Simulation summary

We ran r2SCAN on rhombohedral Li4Cr5O10 (space group R-3m) and found that its formation energy is -2.35 eV atom⁻¹.
We ran r2SCAN on hexagonal TiFe (space group P63/mmc) and found that its formation energy is -0.14 eV atom⁻¹. When TiFe (Pm-3m) is measured, the formation enthalpy is -45 kJ/mol (at 298 K, by solution calorimetry).
When tetragonal MnF3 (space group P4/mbm) is calculated with r2SCAN+U, the formation energy is -2.75 eV atom⁻¹. In experiments on MnF3 (C2/c), the formation enthalpy is -1071 kJ/mol (298.15 K).
We ran r2SCAN+rVV10 on tetragonal NaRu3P3 (space group I4/mmm) and found that its formation energy is -0.63 eV atom⁻¹.
When tetragonal Mg2MnCuSi2 (space group P4/nmm) is calculated with r2SCAN, the formation energy is -0.20 eV atom⁻¹.
We ran r2SCAN on alpha-BaAlF5 and found that its formation energy is -4.05 eV atom⁻¹.
When rhombohedral BaSnF6 (space group R-3) is calculated with r2SCAN+rVV10, the formation energy is -3.42 eV atom⁻¹.
When tetragonal Ba4LaSbSe4 (space group P4/nmm) is calculated with PBE, the formation energy is -1.91 eV atom⁻¹.